{"compound": "CrBO3", "space_group": "R-3c", "system": "spins ferromagnetic", "method": "GGA-PBEsol", "lattice constant a [Å]": 4.571, "lattice constant c [Å]": 14.18, "density [g/cm³]": 4.302, "mean distance to the nearest neighbour [Å]": 1.503, "measured": "CrBO3 (R-3c): a = 4.573, c = 14.23 Å (diffraction)"}
{"compound": "Ba2YNbO6", "space_group": "Fm-3m", "method": "GGA-PBE", "remark": "without LO-TO splitting", "highest zone-center phonon frequency [cm-1]": 770, "measured": "highest zone-centre phonon = 806 cm⁻¹ (powder, Raman)"}
{"compound": "HZO", "space_group": "I4_1/a, #88", "method": "r²SCAN", "formation energy [eV/atom]": -3.83}
{"compound": "K2Ge2Cr2O7", "space_group": "P1, #1", "method": "PBE+U", "formation energy [eV/atom]": -1.98}